Calculated properties

Hf₃Zr₃C₂N₄ (Pm) by revTPSS (remark: doubtful: it includes the strain energy of another functional's geometry) -> energy of mixing from Hf3CN2 and Zr3CN2 in the P21/m structure 4.772 meV/atom
iron chromium sulfide (FeCr₂S₄) (Fd-3m), neutral Sᵢ, 28-site supercell, all Δμ = 0 relative to the elemental phases by SevenNet-l3i5 (machine-learned potential) -> formation energy 0.56 eV
umangite (Cu₃Se₂), (100) surface, 12.5-Å-thick slab by GGA-PBEsol -> mean distance to the nearest neighbour 2.356 Å, distance between the film's outermost nuclei 12.27 Å, shortest distance between two atoms 2.299 Å
molybdenum disulfide (MoS₂), nanosheet by GGA-PBE -> ionization energy 5.94 eV
CoNiAl2 (Pmma), (100) surface, 6.1 Å film by BLYP -> density of states within about 0.2 eV of the Fermi level 0.585 states/eV per atom
Mg₂Pb₂SSe₃ (P1), neutral Se_S (next to 2 Mg and 4 Pb), supercell size: 32 atoms by r²SCAN -> mean outward shift of the defect site's first shell of neighbours 0.037 Å, largest shift of a host atom 0.111 Å
(100) InGaS₂ surface (Pmn2₁), 5.7-Å-thick slab by GGA-PBEsol -> surface energy 0.68 J/m²
(10-10) R8 germanium surface (R-3), H-terminated 6.4 Å slab by GGA-PBEsol -> computed band gap 0.90 eV
(11-20) BeZn₂SSe₂ surface (P3m1), 3.8-Å-thick slab by r²SCAN+D4 -> ionization energy 6.43 eV
Zn₃SSeTe (Cm) by DFT-LDA -> electron effective mass 0.09 electron masses
(100) GeHfO₄ surface (Cmmm), 13.1-Å-thick slab by GGA-PBE -> electron affinity 6.66 eV
Ga4Al2N5P (P3m1), neutral N vacancy (site 3 of 5), 36-atom cell, from the pure elements by DFT-LDA -> formation energy 3.34 eV
Mg₂CdZnO₄ (P4mm), Cu_Zn, 1 out of 4 by GGA-PBE -> net spin moment of the cell 1 μB, largest spin moment on one atom 0.530 μB
MnP-type PtGe (Pnma) by GGA-PBEsol -> formation energy -0.51 eV per atom; vs observed: formation enthalpy -90.79 kJ/mol, or -0.4705 eV/atom (direct synthesis calorimetry)
(11-20) Zr₄AlPb surface (P-6m2), 10.0-Å-thick slab by GGA-PBEsol -> surface energy 1.53 J/m²
Al₃BP₄ (P-43m) by GGA-PBEsol -> density 2.487 g/cm³, mean distance to the nearest neighbour 2.161 Å, lattice constant a 5.241 Å, mean distance from B to its 4 nearest neighbours 2.046 Å, mean distance from Al to its 4 nearest neighbours 2.354 Å
HfTaSi (Fmmm), Nb_Ta, Nb doping level: 25% by r²SCAN -> density of states within about 0.4 eV of the Fermi level 0.500 states/eV per atom
TaW₂Mo₂N₅ (P3m1), neutral V_Mo (site 2 of 2), supercell size: 40 atoms by GGA-PBE -> density of states within about 0.4 eV of the Fermi level 0.430 states/eV per atom
W₂MoSi₅Ge (C2) by GGA-PBEsol -> energy of mixing from W2MoSi6 and W2MoGe6 in the C222 structure 14.44 meV/atom
IrPtNi₂Si₄ (Pm), neutral Ni_Pt, supercell size: 32 atoms by GGA-PBEsol -> mean outward shift of the defect site's first shell of neighbours -0.062 Å, largest shift of a host atom 0.152 Å
TiSSe (P3m1), nanosheet, 3-layer by DFT-LDA (remark: doubtful) -> work function 5.81 eV
rutile vanadium dioxide by GGA-PBEsol -> lattice constant a 4.540 Å, lattice constant c 2.807 Å, density 4.762 g/cm³, mean distance to the nearest neighbour 1.907 Å, shortest distance between two atoms 1.907 Å; vs observed: a = 4.549 Å (tetragonal), density 4.65 g/cm³ (tetragonal, theoretical density)
GaAlN₂ (Cm) by GGA-PBEsol -> lattice constant a 16.34 Å, lattice constant b 3.146 Å, lattice constant c 5.093 Å
In₅Ga₂P₇ (Cm), neutral V_In (site 3 of 3), supercell size: 28 atoms by PBE+D3(BJ) (remark: doubtful: the moment doesn't fit the electron count, so bands are partly filled on this k-mesh) -> net spin moment of the cell 0.662 μB, largest spin moment on one atom 0.219 μB
CoPdSi2 (P21) by MACE-MPA-0 (machine-learned potential) -> volume 12.4 Å³ per atom
(11-20) Ti₂SiGe surface (P-6m2), 7.0-Å-thick slab by SCAN -> work function 3.46 eV
Hf2InC MAX phase (P63/mmc), Sn substituting for In, under +1.5% of biaxial strain in the (0001) plane (on the ordered crystal's own axes), 12.5% Sn by GGA-PBE -> density of states within about 0.4 eV of the Fermi level 0.265 states/eV per atom
(100) Si₃C₂Ge surface (I-4m2), 9.8-Å-thick slab by GGA-PBEsol -> mean distance to the nearest neighbour 1.961 Å, distance between the film's outermost nuclei 9.604 Å, shortest distance between two atoms 1.811 Å
(100) PdNiGe₂ surface (Pmn2₁), 7.0-Å-thick slab by PET-OMat-S (machine-learned potential) -> surface energy 1.10 J/m²
(010) GeSnO₄ surface (Cmmm), 13.3-Å-thick slab by rev-vdW-DF2 (remark: doubtful: it includes the strain energy of another functional's geometry) -> surface energy 1.28 J/m²
manganese sulfide (MnS) (R-3m), Sb_S, 1 out of 14 by GGA-PBEsol (remark: doubtful) -> net spin moment of the cell 0.003 μB, largest spin moment on one atom 4.480 μB
CdS (I-4m2), neutral S interstitial, under -0.5% of biaxial strain in the (001) plane, 32-atom cell, S-rich by SevenNet-0 (machine-learned potential) -> formation energy 1.21 eV